First-principles data

Within r²SCAN, rhombohedral Ca3O8V2Zn in R-3m, rhombohedral is found to have an atomic volume of 12.5 Å³ per atom.

Within GGA-PBEsol, rhombohedral Au2PdSn4 in R-3m, rhombohedral is found to have an atomic volume of 22.6 Å³ per atom.

monoclinic palladium diselenide (PdSe2) in P2_1/c, monoclinic (P = 2 GPa) was studied in vdW-DF3-opt2, where its atomic volume equals 20.3 Å³ per atom. When PdSe2 (Pbca) at ambient pressure is measured, the volume is 21.20 Å³/atom (diffraction).

cubic ordered Na0.25Li0.75Br in Pm-3m, cubic was studied in PET-OMAD-S (machine-learned potential), where its G_H equals 16.93 GPa, its Hill Young's modulus E_H equals 42.24 GPa, its largest normal-mode wavenumber at the simulation cell's Brillouin-zone center equals 220.5 cm-1, its energy of mixing ΔE_mix (reference states: NaBr and LiBr, both in space group Fm-3m) equals 26.53 meV per atom, its Poisson's ratio ν_H in the Hill approximation equals 0.247 and its polycrystalline P-wave velocity equals 3.801 km/s.